- ordered InP$_{0.5}$Sb$_{0.5}$ (space group No. 115): PBE incompressibility 46 GPa
- Fe$_2$Ni$_2$O (space group No. 65), uniaxial [001] strain of -0.75%: PBEsol density of states within about 0.2 eV of the Fermi energy 0.685 states/eV per atom, spin polarisation in the vicinity of the Fermi level -49.71 %, highest spin moment of any atom 2.886 μ_B, energy difference ΔE with respect to the unstrained lattice 0.443 meV atom⁻¹, tension-positive uniaxial stress -1.639 GPa
- Li$_3$BIn (space group No. 221), same cell size and shape as Sc$_3$BIn: PBE mean nearest-neighbor separation 2.538 Å, ⟨d⟩ from the Li site to its 2 NNs 2.344 Å
- ordered Mg$_{0.5}$Zn$_{0.5}$O (space group No. 31), at a pressure of 5 GPa: HSE06@PBE calculated lowest direct bandgap 3.791 eV [lab value: Mg0.5Zn0.5O (alloy, P63mc): band gap 4.5 eV (film)]
- HfWO5 (space group Pmc21), on the lattice of TiWO5: PBEsol m$_e$* 0.97 m0
- Ta$_2$Si$_3$C$_5$ (space group No. 160): PET-OMat-S (machine-learned potential) Hill shear modulus 102.0 GPa, E$_{Hill}$ 260.8 GPa, C11 369.2 GPa, C12 93.30 GPa, C13 101.0 GPa, C33 441.3 GPa
- Ag$_6$InSn (space group No. 123), -4.5% biaxial strain parallel to (001): r2SCAN lattice parameter along the a axis 5.655 Å, c 4.502 Å, density 10.16 g/cm^3, mean nearest-neighbor separation 2.821 Å, shortest Ag–neighbor distance in the first coordination shell 2.814 Å, longest Ag–X distance (X = first-shell neighbor) 3.017 Å
- cubic perovskite yttrium monoaluminate: HSE06@PBE calculated bandgap 4.71 eV